According to r²SCAN, the (001) surface of Th2CeO6 (Immm) (17.5 Å film) has an E_vac − E_CBM of 2.66 eV.
At the GGA-PBEsol level, the rhombohedral CoFe (101̄0) surface (R3̄m) (3.6 Å film) shows a mean distance to the closest neighbouring atom of 2.380 Å, a vertical distance between the film's topmost and bottommost nuclei of 2.236 Å and a shortest interatomic contact of 2.364 Å.
According to r²SCAN, ZnTe has a unit-cell edge length a of 6.112 Å. When it is measured, a = 6.101 Å (zincblende, 298 K).
At the rev-vdW-DF2 level, a free-standing 2D crystal of alpha-GeSe (Pnma) (4 layers) shows an IP of 4.72 eV. In experiments on GeSe (orthorhombic layered, Pnma), the ionisation energy is 5.48 eV (XPS).
According to LDA, a free-standing 2D crystal of monoclinic AgP₂SbSe₆ (C2) (1 layer) (remark: doubtful) has a CBM effective mass of 0.19 mₑ.
At the LDA+U level, a chlorine-for-oxygen substitution (site 1 of 2) in trigonal ScCu₂InO₄ (P3̄m1) (1 in 16) shows a calculated largest eigenvalue gap in the neighborhood of the Fermi level of 1.018 eV and a calculated E_gap (HOMO-LUMO) of 0.000 eV.
According to vdW-DF-cx, a nickel-for-tin substitution in tetragonal Ba₂TiSnO₆ (P4mm) (1 in 4) (remark: doubtful: it includes the strain energy of another functional's geometry) has a substitution energy of 3.67 eV.
At the rVV10 level, ZrMoW2Te8 (Pm) shows a near-Fermi-level density of states (DOS, window half-width ≈ 0.4 eV) of 0.493 states/eV per atom.
According to HSE06@PBE, the rh-In₂O₃ (0001) surface (14.6 Å film) has a calculated smallest valence-to-conduction band gap at the same k-point of 2.626 eV. In the lab, bulk In2O3 (cubic, Ia-3) shows a band gap of 2.8 eV.
At the HSE06@PBE level, the CuPt-ordered GaP₀.₅As₀.₅ (112̄0) surface (5.9 Å film) shows an IP of 5.54 eV.
According to LDA (VWN), CuO (P42/mmc) has a near-Fermi-level density of states (DOS, window half-width ≈ 0.4 eV) of 0.577 states/eV per atom.
At the GGA-PBEsol level, a lithium-for-zinc substitution (site 2 of 3) in 6H-ZnS (1 in 18) (remark: doubtful) shows a total spin magnetic moment of the cell of 0.181 Bohr magnetons and a max. atomic spin moment ms of 0.024 Bohr magnetons.
According to PBE+D3(BJ), rhombohedral GaSbTe₃ (R3m) has a near-Fermi-level density of states (DOS, window half-width ≈ 0.2 eV) of 0.326 states/eV per atom.
According to PBE+D3(BJ), a free-standing 2D crystal of monoclinic ordered GaSe₀.₆₂₅S₀.₃₇₅ (Cm) (1 layer) has a mean distance to the closest neighbouring atom of 2.412 Å, a thickness between the outermost atoms of 4.918 Å, a unit-cell edge length a of 3.716 Å and a unit-cell parameter b of 12.84 Å.
According to GGA-PBEsol, the (11-20) surface of MgCdSSe (P3m1) (6.2 Å film) has a specific surface energy of 0.45 J/m².
At the PET-OMat-S (machine-learned potential) level, the neutral selenium vacancy in 1T-PtSe₂ (under -2% of biaxial strain in the (0001) plane, 27-atom cell, Pt-rich) (remark: doubtful: it includes the strain energy of another functional's geometry) shows an E_form of 1.00 eV.